- MoSi2-type AlAu<sub>2</sub>(101) surface in I4/mmm, No. 139, 12.4 Å thick film: DFT (PBEsol) calculated E<sub>g</sub> 0.0 eV [observed: bulk AlAu2 (phase not stated): band gap 0 eV (metallic, no gap)]
- Mn4GeS8, (001) film, about 14 Å thick (on the ordered crystal's own axes): PBEsol+DMFT calculated E<sub>g</sub> 0.0 eV
- ordered HfS<sub>0.5</sub>Se<sub>1.5</sub> in Pmn2<sub>1</sub>, No. 31, 2D sheet, 2 layers thick: mTASK calculated E<sub>g</sub> 1.5 eV [observed: bulk HfS0.5Se1.5 (alloy, P-3m1): band gap 1.35 eV (300 K, optical absorption edge)]
- TiSn2S2Se4 in C2/m, sheet, 2 layers: r2SCAN+D3(BJ) calculated E<sub>g</sub> 0.2 eV
- BiSO3F in P21/m: hybrid DFT (HSE06) calculated E<sub>g</sub> 4.4 eV
- ZnSnSbBi(11-20) surface in R3m, No. 160, 9.1 Å thick film: hybrid DFT (HSE06) calculated E<sub>g</sub> 0.2 eV
- As<sub>2</sub>SeSBr<sub>2</sub> in Pm, No. 6: DD-r2SCANH calculated E<sub>g</sub> 1.9 eV
- Sc<sub>3</sub>Se in I-4, No. 82: optB88-vdW calculated E<sub>g</sub> 0.0 eV
- In<sub>4</sub>AsPSb<sub>2</sub> in I-4, No. 82: hybrid DFT (HSE06) calculated E<sub>g</sub> 0.5 eV
- ZnRb<sub>2</sub>AsH(010) surface in P2<sub>1</sub>/m, No. 11, 8.4 Å thick film: hybrid DFT (HSE06) calculated E<sub>g</sub> 1.6 eV
- BiInO<sub>2</sub>(10-10) surface in P6<sub>3</sub>/mmc, No. 194, 8.7 Å thick film: DFT (r2SCAN) calculated E<sub>g</sub> 0.0 eV
- Cr<sub>5</sub>MgTe<sub>6</sub>Se<sub>2</sub> in R3m, No. 160: DFT (r2SCAN) calculated E<sub>g</sub> 0.0 eV